DFT results

tetragonal Ga4Al2P3Sb3 [#115]; GLLB-SC; hole effective mass (harmonic mean over directions) 0.150 m₀
orthorhombic HfZrSnSiO8 [#47]; MACE-MPA-0 (machine-learned potential) (remark: without LO-TO splitting); highest-frequency Γ mode without LO–TO splitting 838 cm-1
rhombohedral SrAg4Bi2 [#166]; SCAN; density of states within about 0.2 eV of the Fermi energy 0.139 states/eV per atom
hexagonal Sn [#194]; r2SCAN; Debye temperature derived from elastic moduli 215.6 K; vs measured: Sn (phase not stated): Debye temperature = 195 K (calorimetric, low-temperature limit)
monoclinic Nb2TiMoS8 [#8]; LDA; density of states within about 0.4 eV of the Fermi energy 0.369 states/eV per atom
hexagonal Ni3Sb [#194], +1.5% biaxial strain in the (0001) plane; PBEsol; volume per atom 12.6 A^3/atom; vs measured: unstrained Ni3Sb (Pmmn): volume = 13.02 Å³/atom (diffraction)
orthorhombic PbF2; r²SCAN+SOC; calculated energy gap 4.42 eV; vs measured: PbF2 (Fm-3m): band gap = 5.84 eV (298 K, reflectance)
CaCu5-type YNi5; PBEsol; magnetic moment per atom 0.22 Bohr magnetons per atom